r²SCAN run on Zr3Ta3Mo2Si4 (Amm2), [100]–[001] shear strain: +1.2% finished: ⟨dNN⟩ = 2.622 angstrom, shortest Ta–neighbor distance in the first coordination shell = 2.613 angstrom, maximum distance from Ta to its first-shell neighbors = 3.358 angstrom
GGA-PBEsol run on Hf2TiVN4 (P4mm), pressure: 8 GPa finished: volume = 10.0 Å^3/atom
r²SCAN+D3(BJ) run on Bi8Se3Te (P3m1) finished: volume = 31.8 Å^3/atom
HSE06 run on ZnCdGa4O8 (F-43m) finished: calculated Eg = 3.73 eV
optB88-vdW run on ScCuOS (Pmm2) (remark: doubtful: the gap is so narrow that the bands may be inverted) finished: effective mass of electrons = 0.71 m_e
GGA-PBEsol run on LiAlTaP3 (Ama2) finished: volume = 19.3 Å^3/atom
PBE+D3(BJ) run on PtS2 (P-3m1), -0.5% uniaxial strain along [11-20] finished: volume = 17.3 Å^3/atom; vs experimental value: unstrained PtS2 (P-3m1): volume = 18.26 Å³/atom (diffraction)
r²SCAN run on CrPC (R-3m) (remark: doubtful: it includes the strain energy of another functional's geometry) finished: formation energy = 0.60 eV per atom
PW91 run on 4H-SiC, uniaxially strained by +0.8% along [1-100] finished: ΔE vs. the undeformed cell = 0.922 meV per atom, uniaxial stress (tension positive) = 3.672 GPa
GFN1-xTB (tight binding) run on AlB5N6 (Amm2) (remark: doubtful: it relaxed to a cell whose proportions differ from the given one's by over 8%) finished: calculated Eg = 1.00 eV
HSE06 run on cubic SrF2 (Fm-3m) finished: calculated Eg = 8.88 eV
SevenNet-l3i5 (machine-learned potential) run on Co3PdSi4 (R3), uniaxially strained by +1.5% along [0001], zero transverse strain finished: ΔE vs. the undeformed cell = 2.254 meV per atom, uniaxial stress (tension positive) = 4.038 GPa